compound	symmetry	system	measured	method	remark	result
Hf₃S₄Se₂	-	ultrathin sheet	-	HSE	-	calculated smallest direct gap 1.752 eV
NaPb₃	No. 123	-	NaPb3 (Pm-3m): volume = 28.93 Å³/atom (diffraction)	MACE-MPA-0 (machine-learned potential)	doubtful	volume 30 Å³ per atom
Sn₅C₃	No. 25	-	-	GGA-PBEsol	-	volume 19 Å³ per atom
CdZn₂S₃	No. 156	uniaxial [112̄0] strain of -3%	-	Stillinger-Weber (force field)	-	volume 21 Å³ per atom